DFT results

## Cu$_6$TaNbS$_8$ (P$\bar{4}$m2)
r²SCAN results
highest infrared-active longitudinal optical mode frequency: 440 cm^-1

## FeGa (R-3m), at 300 K
r²SCAN results
remark: metallic, and in good metals electrons carry most of the heat; the lattice part leaves out scattering by electrons, so may be too high
κ$_{ph}$: 2.5 W/mK
isotopically pure lattice thermal conductivity: 2.5 W/mK
lattice thermal conductivity including grain-boundary scattering (100 nm grains): 2.0 W/mK
thermal diffusivity due to phonons: 0.86 mm²/s
volumetric specific heat at constant volume: 2.92 MJ/(m³ K)
specific-heat-weighted anharmonic phonon linewidth in percent of frequency: 2.0

## CuAlTeSe (Cc)
r²SCAN results
rms vibrational amplitude of Cu in the a direction at 298 K: 0.128 angstrom
u$_{rms}$(Cu) along b at 298 K: 0.130 angstrom
rms vibrational amplitude of copper in the c direction at 298 K: 0.125 angstrom
rms vibrational amplitude of Al in the a direction at 298 K: 0.100 angstrom
u$_{rms}$(Al) along b at 298 K: 0.102 angstrom
rms vibrational amplitude of aluminum in the c direction at 298 K: 0.099 angstrom

## ZnSnP$_2$ (zinc tin phosphide) (P$\bar{4}$m2), at 600 K
r²SCAN results
a-axis κ$_{ph}$ within one 100 nm crystallite: 9.4 W/mK
grain-interior phonon thermal conductivity parallel to b at 100 nm grain size: 9.4 W/mK
c-axis κ$_{ph}$ within one 100 nm crystallite: 7.6 W/mK

## monoclinic lithium metaborate
r²SCAN results
Froehlich coupling parameter of the electron polaron: 1.93
electron polaron binding energy E$_p$: 206 meV
electron polaron mass: 0.93 m_0
Frohlich coupling strength for holes: 4.45
stabilisation energy of the hole polaron: 472 meV
effective longitudinal optical phonon frequency: 103 meV

## Ba$_4$PdP$_2$ (I$\bar{4}$2d)
r2SCAN+rVV10 and r2SCAN results
frequency of the strongest IR mode: 140 cm^-1
absolute infrared intensity of the most intense band: 1494 km/mol
ΣI_IR: 3999 km/mol
highest infrared-active longitudinal optical mode frequency: 252 cm^-1

## BaCuScS3 (Cmcm)
r²SCAN results
1D RMS atomic displacement (S, 0 K): 5.0 pm
1D RMS atomic displacement (S, 300 K): 8.7 pm
1D RMS atomic displacement (Sc, 0 K): 4.7 pm
1D RMS atomic displacement (Sc, 300 K): 8.6 pm
1D RMS atomic displacement (Cu, 0 K): 5.0 pm
1D RMS atomic displacement (Cu, 300 K): 10.7 pm

## perovskite calcium stannate, n-type carriers
r2SCAN + spin-orbit coupling results
absolute Seebeck coefficient S(T = 600 K) at doping level N = 1e+18 cm⁻³: -470 uV/K
absolute Seebeck coefficient S(T = 600 K) at doping level N = 1e+19 cm⁻³: -276 uV/K
absolute Seebeck coefficient S(T = 600 K) at doping level N = 1e+20 cm⁻³: -108 uV/K

## SrZn11 (I41/amd)
r²SCAN results
high-energy cut-off of the phonon spectrum: 28 meV

## TlErSe$_2$ (R$\bar{3}$m)
r2SCAN + spin-orbit coupling results
thermoelectric power of the undoped crystal at 900 K with density-of-states scattering: 711 uV/K

## langasite-type Ba$_3$Co$_3$(TeO$_6$)(PO$_4$)$_2$
r2SCAN+U results
√⟨u²⟩ per Cartesian component for Ba at 0 K: 0.038 angstrom
√⟨u²⟩ per Cartesian component for Co at 0 K: 0.044 angstrom
√⟨u²⟩ per Cartesian component for P at 0 K: 0.042 angstrom
√⟨u²⟩ per Cartesian component for Te at 0 K: 0.032 angstrom
√⟨u²⟩ per Cartesian component for O at 0 K: 0.062 angstrom

## ZnCO3 (Pnma), at 300 K
r²SCAN results
lattice thermal conductivity along the a axis: 3.3 W/mK
b-direction phonon thermal conductivity k$_{ph}$: 3.1 W/mK
phonon thermal conductivity parallel to c: 3.2 W/mK
measured: ZnCO3 (R-3c): thermal conductivity = 3.47 W/(m K) (polycrystal, 308 K, Birch-type apparatus on machined disks)